Simulation summary

Ba2PtCu (space group R3m), -0.75% biaxial strain in the (0001) plane | HISS | theoretical band gap Eg 0.00 eV
CBr2O4 (space group Pna2_1) | GGA-PBEsol (remark: doubtful: it includes the strain energy of another functional's geometry) | formation energy from the elements -0.43 eV/atom
Be2Cd3SSe4 (space group I-4m2), -1.5% biaxial strain in the (001) plane | HSE06 hybrid DFT | average volume per atom 22.6 Å^3/atom
orthorhombic Ni4B3, at a pressure of 9 GPa | GGA-PBEsol | density of states within about 0.4 eV of the Fermi energy 0.332 states/eV per atom
LiMgPtPb (space group F-43m) | r2SCAN meta-GGA | density of states within about 0.2 eV of the Fermi energy 0.261 states/eV per atom | mean magnitude of the group velocity on the Fermi surface 9.887 10⁵ m/s | modulus of rigidity (Hill average) 30.31 GPa | Hill Young's modulus EH 80.88 GPa | stiffness matrix element C11 98.81 GPa | stiffness matrix element C12 72.53 GPa
Cd2SrCl6 (space group C2/m) | SevenNet-l3i5+D3(BJ) (machine-learned potential) | modulus of rigidity (Hill average) 6.64 GPa | Hill Young's modulus EH 18.19 GPa | polycrystalline Poisson's ratio ν (Hill average) 0.369 | isotropic aggregate VP 3.061 km s⁻¹ | polycrystalline shear wave velocity 1.394 km s⁻¹ | elastic Debye temperature θD 153.5 K
CdRbCl2Br (space group P4/mmm), +2% [001] uniaxial strain | DFT-LDA | harmonic mean of the directional hole effective masses 0.565 m₀
Pt7Co3 (space group C2/m) | AM05 | density of states within about 0.2 eV of the Fermi energy 1.239 states/eV per atom | spin polarisation near the Fermi level -39.61 % | highest spin moment of any atom 1.873 μ_B
TiZnNa2Te4 (space group I-4) | HSE06 hybrid DFT | theoretical minimum direct band gap 2.033 eV | harmonic mean of the directional hole effective masses 0.863 m₀
ilmenite nickel titanate | r2SCAN meta-GGA | net spin moment 0.00 Bohr magnetons per atom; vs experiment: saturation moment per atom 0.446 μB (in a saturating field, 1.5 K, pulsed-field magnetisation)
tin monoxide, freestanding sheet | GGA-PBEsol | electron affinity 2.53 eV
Ca2MgGeN (space group P4/mmm) | r2SCAN meta-GGA | incompressibility 67 GPa
Pt8Co2MnFe (space group P-31m), same cell size and shape as FeMnCo2Ni8 | HSE06 hybrid DFT | density of states within about 0.4 eV of the Fermi energy 0.428 states/eV per atom | spin polarisation near the Fermi level -4.12 % | highest spin moment of any atom 3.578 μ_B
Tl2LiMnH6 (space group P-3m1), at 2 GPa | DFT-LDA | density of states within about 0.2 eV of the Fermi energy 0.315 states/eV per atom | spin polarisation near the Fermi level -87.85 % | highest spin moment of any atom 1.492 μ_B | magnetocrystalline anisotropy K per atom (K > 0 for an easy axis) -0.028 meV per atom | magnetocrystalline anisotropy energy per unit volume (positive values favor an easy axis) -0.445 MJ/m³ | orbital magnetic moment of the most magnetic element 0.005 μ_B
C5H5N3O (space group P-1), at a pressure of 2 GPa | vdW-DF3-opt1 | theoretical band gap Eg 1.86 eV
AuSc3O6 (space group P-1) | MGGAC | theoretical band gap Eg 2.57 eV